Computed values

Al₇As₅Sb₂ (Cm, #8)
functional: r²SCAN
a-axis length: 7.111 Å
length of lattice vector b: 28.90 Å
cell length c: 4.117 Å

MnFeGe (P6̄2m, #189)
functional: GGA-PBEsol
a-axis length: 6.462 Å
cell length c: 3.103 Å

Zn₃Mo₂O₉ (P2₁/m, #11), bismuth replacing molybdenum (BiMo) (site 2 of 2), 1 of 4 replaced
functional: r²SCAN
a-axis length: 7.746 Å
length of lattice vector b: 7.117 Å
cell length c: 8.313 Å
average distance from the dopant site to its 4 nearest neighbors: 2.004 Å
ΔV/V (per-atom volumes): -0.440 %

RhCuAl₂ (Fm3̄m, #225), lead replacing aluminum (PbAl), 1 of 16 replaced
functional: r²SCAN
a-axis length: 6.004 Å
average distance from the dopant site to its 8 nearest neighbors: 2.720 Å
ΔV/V (per-atom volumes): 2.824 %

Zr₂Ti₂N₃ (C2/m, #12)
functional: r²SCAN
a-axis length: 10.71 Å
length of lattice vector b: 3.158 Å
cell length c: 5.309 Å
volumetric mass density: 6.168 g/cm^3
avg. NN distance r_NN: 2.122 Å
conventional unit-cell parameter β: 106.2 degrees

W2Se3Te (P-6m2), As substituting for Se (site 3 of 3), 1 in 18
functional: r²SCAN+D3(BJ)
a-axis length: 3.358 Å
cell length c: 26.50 Å
average distance from the dopant site to its 3 nearest neighbors: 2.534 Å
ΔV/V (per-atom volumes): -0.461 %

CuZn (R3̄m, #166), sodium replacing zinc (NaZn), (111)-oriented, in-plane biaxial strain of +1.5%, 1 of 16 sites doped
functional: GGA-PBEsol
a-axis length: 4.182 Å
cell length c: 5.050 Å
average distance from the dopant site to its 8 nearest neighbors: 2.652 Å
ΔV/V (per-atom volumes): 0.910 %

Y3GaS6 (Cmc21)
functional: HSE
a-axis length: 10.67 Å
length of lattice vector b: 13.28 Å
cell length c: 6.445 Å

ilmenite-type CaSnO₃, scandium replacing calcium (ScCa), 1 of 14 replaced
functional: r²SCAN
a-axis length: 5.516 Å
cell length c: 15.17 Å
average distance from the dopant site to its 6 nearest neighbors: 2.190 Å
ΔV/V (per-atom volumes): -0.351 %

c-In₂O₃, germanium replacing indium (GeIn) (site 1 of 2), 1 of 16 replaced
functional: r²SCAN
a-axis length: 10.12 Å
average distance from the dopant site to its 6 nearest neighbors: 1.950 Å
ΔV/V (per-atom volumes): -1.095 %

SnGe₅Se₅Te (P3m1, #156), bismuth replacing tin (BiSn), 1 of 4 replaced
functional: r²SCAN
a-axis length: 4.008 Å
cell length c: 21.77 Å
average distance from the dopant site to its 6 nearest neighbors: 3.078 Å
ΔV/V (per-atom volumes): 0.172 %

InAu₂Bi (Pmma, #51)
functional: r²SCAN
a-axis length: 5.615 Å
length of lattice vector b: 4.449 Å
cell length c: 7.784 Å
volumetric mass density: 12.26 g/cm^3
avg. NN distance r_NN: 2.871 Å
mean bond length at the Bi site for 6-fold coordination: 2.939 Å

Cd3SnSe4 (P4/mmm)
functional: r²SCAN
a-axis length: 4.090 Å
cell length c: 11.48 Å

PuI₃ (Cmcm, #63)
functional: rVV10
a-axis length: 4.264 Å
length of lattice vector b: 14.10 Å
cell length c: 10.04 Å
volumetric mass density: 6.873 g/cm^3
avg. NN distance r_NN: 3.200 Å
average layer spacing d_avg: 7.050 Å
lab value: a = 4.33 Å (powder, Debye-Scherrer X-ray diffraction, on the paper's own axes), density = 6.92 g/cm³

Sc₄SbTe₃ (Cmmm, #65), arsenic replacing antimony (AsSb), 1 of 4 replaced
functional: r²SCAN
a-axis length: 8.325 Å
length of lattice vector b: 11.74 Å
cell length c: 4.140 Å
average distance from the dopant site to its 6 nearest neighbors: 2.661 Å
ΔV/V (per-atom volumes): -1.054 %

LaNi4Cu (P-6m2), Ag substituting for Cu, 1 in 6
functional: r²SCAN
a-axis length: 5.024 Å
cell length c: 3.956 Å
average distance from the dopant site to its 6 nearest neighbors: 2.537 Å
ΔV/V (per-atom volumes): 1.408 %

Ta₂WCo₉ (P4/mmm, #123)
functional: r²SCAN
a-axis length: 3.586 Å
cell length c: 10.76 Å

Zn₄P₆N₁₂O (I4̄3m, #217), indium replacing zinc (InZn), 1 of 8 replaced
functional: r²SCAN
a-axis length: 8.070 Å
average distance from the dopant site to its 4 nearest neighbors: 2.255 Å
ΔV/V (per-atom volumes): 1.738 %

In (I4/mmm, #139)
functional: r²SCAN
remark: doubtful: the k-mesh, or the interpolation on it, may be too coarse
a-axis length: 12.85 Å
cell length c: 10.18 Å
lab value: a = 3.252, c = 4.946 Å (tetragonal, 299 K)

Ag2Zn2Sn (P4/mbm), Au substituting for Zn, 1 in 12
functional: r²SCAN
a-axis length: 7.769 Å
cell length c: 3.024 Å
average distance from the dopant site to its 11 nearest neighbors: 2.872 Å
ΔV/V (per-atom volumes): 0.489 %

ZrCoSi (P4/nmm, #129)
functional: r²SCAN
a-axis length: 3.738 Å
cell length c: 6.399 Å

Ti6InSb2 (P-62m)
functional: r²SCAN
a-axis length: 7.272 Å
cell length c: 3.736 Å
volumetric mass density: 6.266 g/cm^3
avg. NN distance r_NN: 2.749 Å
closest atom–atom distance: 2.653 Å

MgV₂O₄ (I4₁/amd, #141), manganese replacing magnesium (Mn(Mg)), 1 of 4 replaced
functional: r²SCAN
remark: not the ground state
a-axis length: 5.972 Å
cell length c: 8.365 Å
average distance from the dopant site to its 4 nearest neighbors: 2.019 Å
ΔV/V (per-atom volumes): 0.993 %

HfZrTaSi₆ (P2, #3)
functional: r²SCAN
a-axis length: 4.877 Å
length of lattice vector b: 6.757 Å
cell length c: 4.902 Å

Ge3Si13 (P1), C substituting for Ge (site 1 of 2), 1 in 6
functional: r²SCAN
a-axis length: 5.403 Å
length of lattice vector b: 6.612 Å
cell length c: 10.11 Å
average distance from the dopant site to its 4 nearest neighbors: 1.992 Å
ΔV/V (per-atom volumes): -4.263 %

SnGe₂Si₉ (Cm, #8), magnesium replacing tin (MgSn), 1 of 4 replaced
functional: r²SCAN
a-axis length: 17.38 Å
length of lattice vector b: 3.858 Å
cell length c: 7.906 Å
average distance from the dopant site to its 4 nearest neighbors: 2.552 Å
ΔV/V (per-atom volumes): -0.495 %

Mg₃Cd₄ZnO₈ (Pmm2, #25), fluorine replacing oxygen (FO) (next to 5 Cd and 1 Zn), doped with 6.25% fluorine
functional: r²SCAN
a-axis length: 3.178 Å
length of lattice vector b: 6.388 Å
cell length c: 9.079 Å
average distance from the dopant site to its 6 nearest neighbors: 2.362 Å
ΔV/V (per-atom volumes): 1.642 %

alpha-PbO2-type SnO₂ (Pbcn, #60), gold replacing tin (AuSn), doped with 12.5% gold
functional: HSE
a-axis length: 4.698 Å
length of lattice vector b: 5.698 Å
cell length c: 5.287 Å
average distance from the dopant site to its 6 nearest neighbors: 2.075 Å
ΔV/V (per-atom volumes): -0.033 %

Y₈Sb₃Te₄ (C2/m, #12), bismuth replacing antimony (BiSb) (site 1 of 2), 1 of 6 replaced
functional: r²SCAN
a-axis length: 12.24 Å
length of lattice vector b: 12.26 Å
cell length c: 8.643 Å
average distance from the dopant site to its 6 nearest neighbors: 3.065 Å
ΔV/V (per-atom volumes): 0.397 %

GaAl₄As₂Sb₃ (R3m, #160), zinc replacing gallium (ZnGa), doped with 25% zinc
functional: r²SCAN
a-axis length: 4.208 Å
cell length c: 51.96 Å
average distance from the dopant site to its 4 nearest neighbors: 2.594 Å
ΔV/V (per-atom volumes): -0.297 %

β-cristobalite SiO₂ (I4̄2d, #122), palladium replacing silicon (PdSi), 1 of 16 replaced
functional: HSE
a-axis length: 5.074 Å
cell length c: 7.128 Å
average distance from the dopant site to its 4 nearest neighbors: 1.898 Å
ΔV/V (per-atom volumes): -0.467 %

Ba5Sr4Mg (P4/mmm)
functional: r²SCAN
a-axis length: 4.454 Å
cell length c: 29.26 Å
volumetric mass density: 3.036 g/cm^3
avg. NN distance r_NN: 4.237 Å
closest atom–atom distance: 3.766 Å